Within DFT-r2SCAN, cubic LuAg2In (#225) is found to have a D_calc of 10.40 g/cm3, an energy above the convex hull of competing phases of -24 meV per atom, a cohesive energy (E_coh) of 3.47 eV per atom and a density of states at the Fermi energy of 0.33 per eV per atom.
Within DFT-r2SCAN, monoclinic NaLuHg2O4 (#15) is found to have a maximum phonon frequency ω_max at the Gamma point (no NAC) of 685 cm-1, a Raman shift of the most intense peak of 685 cm-1, a Raman scattering efficiency of the strongest peak above 50 cm⁻¹ of 987.5 10⁻⁹ per cm and steradian, a differential Raman cross-section per unit volume summed over all non-LO lines above 50 cm⁻¹ of 1657.8 10⁻⁹ per cm and steradian and an integrated intensity of the strongest Raman peak relative to the total above 50 cm⁻¹ (LO modes excluded) of 60 %.
Within r²SCAN+rVV10, high-temperature monoclinic bismuth phosphate is found to have a max ν_NQR(²⁰⁹Bi) of 37.5 MHz.
Within r²SCAN+D4, averaged at 300 K, monoclinic Zr2COI2 (#13) is found to have a direction-averaged hole mass of 0.94 m0.
Lu2N (R-3m) was studied in DFT-r2SCAN, where its volume equals 18.5 Å3/atom.
TlInSn2S4 (C2/m) was studied in derived from perturbation theory for the dielectric response (r²SCAN), where its largest principal refractive index equals 3.23 and its average Born effective charge of In equals 3.94 e.
hexagonal RbYO2 (#194) was studied in a calculation of effective masses (r²SCAN on HSE06's structure, without spin-orbit coupling), where its mh* along the lightest direction equals 2.88 m0, its maximum eigenvalue of the hole effective-mass tensor equals 15.43 m0, its separation ΔE between the top valence band and the next lower band at the hole band edge equals 0.00 eV, its smallest splitting between the lowest and next conduction bands near the conduction band minimum equals 0.52 eV, its smallest energy separation to the next band among states near the valence band maximum equals 0.00 eV and its splitting between the spin-up and spin-down conduction band minima equals 0.00 eV.
Within DFT-r2SCAN, hexagonal lutetium phosphate (#180) (remark: without LO-TO splitting) is found to have a top zone-centre optical mode of 1141 cm-1. When LuPO4 (I41/amd) is measured, the highest zone-centre phonon is 1069 cm⁻¹ (single crystal, polarized micro-Raman at room temperature).
cubic YAu2Cd (#225) was studied in PBEsol with the coupling to phonons, where its Sommerfeld constant γ equals 8.51 mJ/(mol K²).
orthorhombic Ba3Au (#63) was studied in DFT-PBEsol, where its D_calc equals 5.68 g/cm3 and its density of states at the Fermi energy equals 1.14 per eV per atom.
AuCu3-type MgPd3 was studied in phonons alone in r²SCAN, at 300 K, where its electron λ_mfp (300 K, r2SCAN) equals 15.0 nm.
Within DFT-r2SCAN, tetragonal LiOsAl2 (#123) is found to have a line resistivity at 8 nm linewidth and 300 K (square cross-section, r2SCAN) of 31.9 μΩ-cm.
Within DFT-r2SCAN, Cs2KTlF6 (Fm-3m) is found to have a lowest optical phonon frequency of -35 cm-1.
tetragonal AgBrCl (#139) was studied in r²SCAN+rVV10, where its net spin moment equals 0.00 μB per atom.
monoclinic Ba2TeO5 (#15) was studied in DFT-r2SCAN, where its net spin moment equals 0.00 μB per atom.
Within r²SCAN+rVV10, averaged at 300 K, hexagonal BaCa3Te4 (#194) is found to have a direction-averaged hole mass of 0.44 m0.